Computed values

Formula & Space group & System & lab value & Theory & Remark & Result \\
\hline
thenardite (Na$_{2}$SO$_{4}$) & - & - & volume 12.67 Å³/atom (diffraction) & r²SCAN+rVV10 & - & volume 12.2 Å³/atom \\
tetragonal Nb$_{5}$Ge$_{3}$ & - & - & - & rVV10 & - & volume 17.2 Å³/atom \\
tetragonal BaWO$_{4}$ & - & - & bulk modulus 57 GPa (scheelite, powder x-ray diffraction under pressure) & GGA-PBEsol & - & bulk modulus 63 GPa \\
NbF$_{5}$ & C2/m, No. 12 & - & a = 9.486, b = 14.297, c = 4.989 Å (single crystal, 100 K, single-crystal XRD, on the paper's own axes) & rVV10 & - & lattice constant a 9.498 Å; lattice constant b 14.373 Å; lattice constant c 4.977 Å; cell angle β 98.28 degrees \\
Zn$_{3}$In$_{2}$S$_{6}$ & P3m1, No. 156 & - & band gap 2.8 eV (optical absorption) & optB88-vdW & - & calculated band gap 0.00 eV \\
Tl & P63/mmc & - & a = 3.456, c = 5.531 Å (alpha, hcp, 293 K) & RPBE & - & lattice constant a 3.683 Å; lattice constant c 5.734 Å \\
Cs2AgBiCl6 double perovskite & Fm-3m & - & volume 31.43 Å³/atom (293 K, diffraction) & GGA-PBEsol & - & volume 30.4 Å³/atom \\
BaY2ZnO5 & Pnma & - & - & RPBE & of the electrons alone, at long wavelengths & refractive index 2.12; birefringence 0.0229 \\
Li2O & Fm-3m & - & volume 8.18 Å³/atom (diffraction) & PET-MAD (a learned potential that was trained on r²SCAN), at its own relaxed structure and not DFT's & - & volume 8.0 Å³/atom \\
δ-Er2S3 & P21/m & - & band gap 2.58 eV (monoclinic, single crystal) & r²SCAN+D3 & 4f levels left out & calculated least direct gap 1.76 eV \\
CsCuZrS$_{3}$ & Cmcm, No. 63 & - & - & r²SCAN+D3 & - & formation energy -1.51 eV/atom \\
PtHg & P4/mmm, No. 123 & - & - & r²SCAN+D4 & - & formation energy -0.03 eV/atom \\
AlB2-type ThSi$_{2}$ & - & - & volume 19.35 Å³/atom (diffraction) & r²SCAN & - & volume 20.4 Å³/atom \\
Li3Al2 & R-3m & - & a = 4.482, c = 14.18 Å (powder X-ray diffraction) & r²SCAN+rVV10 & - & lattice constant a 4.444 Å; lattice constant c 14.118 Å \\
AgAsSe$_{2}$ & R$\bar{3}$m, No. 166 & - & volume 22.54 Å³/atom (diffraction) & optB86b-vdW & - & volume 21.3 Å³/atom \\
Li$_{2}$In$_{2}$GeS$_{6}$ & Cc, No. 9 & - & volume 22.29 Å³/atom (296 K, diffraction) & vdW-DF2 & - & volume 24.7 Å³/atom \\
Cr2GeC MAX phase & P63/mmc & - & - & BLYP & - & elastic constant C33 274 GPa; elastic constant C44 76.5 GPa; elastic constant C66 61.0 GPa \\
Si$_{2}$ON$_{2}$ & Cmc2$_{1}$, No. 36 & - & - & MS2 & - & calculated band gap 5.49 eV \\
B35 FeGe & - & - & FeGe (P213): volume 12.89 Å³/atom (diffraction) & AM05 & - & volume 13.7 Å³/atom \\
rhombohedral CsGeCl$_{3}$ & - & - & - & revPBE+D3 & - & volume 32.4 Å³/atom \\
K$_{3}$Nb$_{2}$AsSe$_{11}$ & Cc, No. 9 & - & volume 27.76 Å³/atom (diffraction) & GGA-PBEsol & - & volume 27.1 Å³/atom \\
tetragonal thulium nickel borocarbide & I4/mmm, No. 139 & - & - & B3LYP & - & formation energy -0.52 eV/atom \\
CdSc2S4 & Fd-3m & on the r2SCAN structure & optical gap 2.3 eV (spinel, optical absorption) & PBE0 & - & calculated band gap 2.65 eV \\
chalcopyrite CdSiP$_{2}$ & - & single point on the r2SCAN geometry & smallest direct gap 2.65 eV (chalcopyrite, 293 K, thermoreflectance) & CAM-B3LYP & - & calculated least direct gap 4.67 eV \\
cubic ZnTe & - & - & formation enthalpy -120 kJ/mol (zincblende (B3), 298 K) & SCAN & - & formation energy -0.48 eV/atom \\
powellite (CaMoO$_{4}$) & - & - & bulk modulus 83 GPa & optB88-vdW & - & bulk modulus 83 GPa \\
B31 RhGe & - & - & volume 15.01 Å³/atom (diffraction) & MACE-MPA-0 (a learned potential that was trained on PBE), at its own relaxed structure and not DFT's & - & volume 15.5 Å³/atom \\
gamma′-Ni3Al & Pm-3m & - & a = 3.568 Å (L12) & HSEsol & - & lattice constant a 3.507 Å \\
CeRhIn5 & P4/mmm & - & - & r²SCANh & - & formation energy -0.67 eV/atom \\
cubic CdF$_{2}$ & - & - & refractive index 1.56 (C1 (fluorite), at 589 nm) & GGA-PBE & of the electrons alone, at long wavelengths & refractive index 1.69; birefringence 0.000 \\
α-cadmium sulfate & - & - & - & GGA-PBEsol & - & calculated band gap 3.24 eV \\
Ca$_{12}$Al$_{14}$O$_{33}$ & I$\bar{4}$, No. 82 & - & - & HSE06+D3 & without LO-TO splitting & highest zone-center phonon frequency 954 cm-1 \\